[hybrid DFT (HSE06)] orthorhombic Ag2TiSTe2 in #36 (remark: doubtful: a reported test of magnetic order or of stability may not show what is said of it): V/N = 24.2 Å3/atom
[DFT (r2SCAN)] D022 TaAl3 in #139: V/N = 15.6 Å3/atom; vs expt.: volume = 15.75 Å³/atom (293 K, diffraction)
[B3LYP] tetragonal Li2InGaSe4 in #82, under 1.5 GPa pressure: V/N = 24.9 Å3/atom
[DFT (r2SCAN)] tetragonal Ta4AlW5 in #123, -0.5% isotropic strain within the (001) plane: V/N = 16.4 Å3/atom
[PET-OMat-S (machine-learned potential)] rhombohedral MgZr2N in #160: V/N = 18.2 Å3/atom
[hybrid DFT (HSE06)] tetragonal AgPt5 in #123: V/N = 15.5 Å3/atom
[DFT (LDA)] rhombohedral ordered Sc0.5In0.5N in #166, under 2 GPa pressure: V/N = 11.5 Å3/atom
[PET-OMAD-S+D3(BJ) (machine-learned potential)] rhombohedral RbIBr2 in #166: V/N = 33.4 Å3/atom
[AM05] Ba3V2O8 in R-3m, at 8 GPa: V/N = 14.4 Å3/atom; vs expt.: Ba3V2O8 (R-3m) at ambient pressure: volume = 15.79 Å³/atom (diffraction)
[DFT (r2SCAN)] cubic CsSbF6 in #225: V/N = 28.9 Å3/atom; vs expt.: CsSbF6 (R-3): volume = 18.62 Å³/atom (diffraction)
[MACE-MPA-0 (machine-learned potential)] tetragonal MoAgNi2 in #119: V/N = 13.7 Å3/atom
[MACE-MPA-0 (machine-learned potential)] monoclinic Mn2Fe2PdNi in #10: V/N = 12.5 Å3/atom
[DFT (LDA)] hexagonal ordered Mg0.5Hg0.5O in #194: V/N = 12.8 Å3/atom
[DFT (r2SCAN)] Mo3W5 in Pmm2: V/N = 16.0 Å3/atom
[DFT (r2SCAN)] monoclinic Sn3STe2 in #8: V/N = 30.5 Å3/atom
[MACE-MPA-0 (machine-learned potential)] cubic Cs2SiCl6 in #225: V/N = 31.6 Å3/atom
[hybrid DFT (HSE06)] MgHfPtZn in F-43m, at 10 GPa: V/N = 15.9 Å3/atom
[DFT (LDA)] InGa4AlNSb5 in Cm: V/N = 25.4 Å3/atom
[PET-OMAD-S (machine-learned potential)] cubic NbPtGa in #216: V/N = 18.0 Å3/atom
[TPSSh] Ag2HfWO6 in R-3: V/N = 12.3 Å3/atom
[PET-OMat-S (machine-learned potential)] orthorhombic MoCo2 in #71, +3% isotropic strain within the (001) plane: V/N = 12.6 Å3/atom
[PET-OMAD-S (machine-learned potential)] tetragonal Al4PAs2Sb in #115: V/N = 23.6 Å3/atom
[r2SCAN+D3(BJ)+SOC] trigonal Cs2AgRhCl6 in #164: V/N = 28.1 Å3/atom
[MACE-MPA-0 (machine-learned potential)] tetragonal V2Sn in #139: V/N = 16.0 Å3/atom